Formula & Space group & Case & experiment & Method & Volume per atom [Å³ per atom] \\
\hline
AlBMn & Cmcm, orthorhombic & - & - & DFT (r2SCAN) & 10.5 \\
Cu₂O₇P₂ & Cmcm, orthorhombic & - & Cu2O7P2 (C2/m): volume = 10.91 Å³/atom (diffraction) & r²SCAN+rVV10 & 11.3 \\
alpha-O₂Te & - & - & volume = 14.70 Å³/atom (diffraction) & DFT (r2SCAN) & 15.1 \\
Rb₄S₅W & P2₁, monoclinic & - & - & DFT (r2SCAN) & 36.1 \\
Lu₂O₄Zn & Imm2, orthorhombic & - & - & DFT (r2SCAN) & 12.4 \\
Ge₄Li₈Mn₃O₁₅ & Cm, monoclinic & - & - & r²SCAN+U & 11.2 \\
NiO₆SnZr & Pca2₁, orthorhombic & - & - & r²SCAN+U+rVV10 & 10.6 \\
In₂MgN₄Sr₂ & C2/m, monoclinic & - & - & DFT (r2SCAN) & 16.5 \\
F₆SbSc & P2₁, monoclinic & - & - & r²SCAN+rVV10 & 15.1 \\
Zn2SiO4 & R-3 & no spin & Zn2SiO4 (R-3): volume = 12.42 Å³/atom (diffraction) & r²SCAN+U & 12.4 \\
O₅SnW & P-1, triclinic & - & - & r²SCAN+rVV10 & 11.7 \\
Rb₆Te₁₄Ti₇ & P-3, trigonal & - & - & DFT (r2SCAN) & 32.7 \\